compound; symmetry; system; functional; remark; result; experiment
NdBiTeO6; P212121; -; r2SCAN; -; "density 7.35 g/cm³; formation energy ΔEcp relative to the most competing phases 4 meV per atom"; -
BaSr3In6Ga2Ge15; R3; -; r2SCAN; -; "shear elastic modulus 27 GPa; E-modulus 68 GPa"; -
monoclinic W6O15N; Pm; -; r2SCAN; -; "maximum local magnetic moment 0.13 μ_B; net magnetization 0.03 T; Fermi-level spin polarization magnitude 7 %; energy of the lowest non-ferromagnetic order relative to the ferromagnetic state 7 meV per magnetic atom"; -
CdI2-type germanium disulfide; -; (0001)-oriented surface; r2SCAN+rVV10; -; surface energy σ 0.15 J/m2; -
Sm4TaN5; C2/m; (100) surface; r2SCAN; -; surface energy σ 1.40 J/m2; -
monoclinic ordered Mg0.25Zn0.75Sb; Pc; -; HSE06; -; calculated Eg 0.78 eV; -
tetragonal strontium ferrate(VI); I4_1/a; -; r2SCAN+U; -; heat of formation -1.65 eV per atom; -
rhombohedral MgBeSiO4; R3; -; r2SCAN; -; "mean linear thermal expansion coefficient at room temperature within the full quasi-harmonic approximation (r2SCAN) 2.3 ppm/°C; fraction of the positive contribution to thermal expansion canceled by modes with negative Grüneisen parameters at room temperature (r2SCAN) 31 %; adiabatic-to-isothermal elastic relaxation strength at room temperature with the r2SCAN meta-GGA 0.86 parts per thousand"; -
triclinic Mg6ZnBe5Si6O24; P1; -; r2SCAN, at 300 K with vibrations; -; V(300 K) from r2SCAN with phonon contributions 10.84 Å³/atom; -
Ni2SiO4; Fd-3m; -; HSE06; -; calculated smallest valence-to-conduction band separation at the same k-point 4.98 eV; -
trigonal ScAlRhTa3O6F12; P3; -; HSE06; -; calculated Eg 4.54 eV; -
GeClF; Pnma; -; HSE06; -; calculated Eg 4.34 eV; -
monoclinic magnesium tungstate; C2/m; -; r2SCANh; -; volume per atom 12.6 Å³/atom; MgWO4 (P2/c): volume = 10.98 Å³/atom (diffraction)
monoclinic TeSeO4; P2_1; -; r2SCAN; -; ε_elec from r2SCAN 4.82; -
tetragonal ZnBeO2; I-42d; temperature: 300, mass of: Be, mass: 65.4; Boltzmann equation in r2SCAN, with Be's mass set to 65.4; -; "share of κ_lat due to interband phonon tunnelling at room temperature (r2SCAN, Boltzmann equation, mass substitution on one element) 1.36 %; 4-phonon to total scattering rate ratio τ_4ph⁻¹/τ_tot⁻¹ for heat-carrying modes with one element's mass rescaled (phonon BTE, r2SCAN, 300 K) 4.4 %; κ-weighted median phonon MFP at room temperature with mass substitution on one element (Boltzmann transport, r2SCAN meta-GGA) 139.1 nm; κL along a at room temperature (BTE, r2SCAN, one element's mass modified) 31.68 W/(m K); b-axis lattice thermal conductivity at room temperature (BTE, r2SCAN) with the atomic mass of one element changed 31.68 W/(m K); phonon thermal conductivity in the c direction at room temperature from the BTE with r2SCAN force constants and one element assigned a different mass 26.00 W/(m K)"; -
hexagonal ordered Na0.5Li0.5C6; P-6m2; -; r2SCAN; -; heat of formation -0.01 eV per atom; -
rhombohedral CaZrN2; R-3m; -; r2SCAN; -; volume per atom 13.3 Å³/atom; -
VSbO4; I41md; temperature: 300, grain: 50; r2SCAN+U; without scattering by spins; "largest principal value of the r2SCAN+U BTE lattice thermal conductivity tensor at room temperature 37.28 W/(m K); average lattice thermal conductivity of the isotopically pure crystal at room temperature (BTE, r2SCAN+U) 33.35 W/(m K); a-axis lattice thermal conductivity κ_lat at room temperature (r2SCAN+U, phonon BTE) 31.07 W/(m K); lattice thermal conductivity along the b axis at room temperature (BTE, r2SCAN+U) 31.07 W/(m K); κph ∥ c (300 K, BTE, r2SCAN with Hubbard U) 37.28 W/(m K)"; -
CuPN2; I-42d; temperature: 300; r2SCAN; -; lattice thermal conductivity κL in the c direction at room temperature from the phonon BTE with the r2SCAN functional 17.05 W/(m K); -
monoclinic AlSiPN4; P2_1/m; -; r2SCAN; -; "density 3.17 g/cm³; formation energy ΔEcp relative to the most competing phases -21 meV per atom; cohesive energy 5.47 eV per atom"; -
monoclinic Hf2SnO6; P2_1/c; -; r2SCAN; -; "shear elastic modulus 88 GPa; E-modulus 230 GPa"; -
monoclinic La3N2F3; C2/m; -; r2SCANh; -; calculated Eg 1.98 eV; -
AgInS2; P41212; -; r2SCAN; -; volume per atom 25.8 Å³/atom; AgInS2 (R-3m): volume = 19.76 Å³/atom (diffraction)
(H3O)NO3; Pna21; -; r2SCAN+rVV10; -; heat of formation -0.74 eV per atom; -